Calculated properties

vacancy-ordered double perovskite ZrCs2Cl6 was studied in HSE06, where its computed least direct gap equals 5.02 eV. Measurements on ZrCs2Cl6 (Fm-3m) find an optical gap of 4.77 eV (nanostructure, UV-visible absorption onset).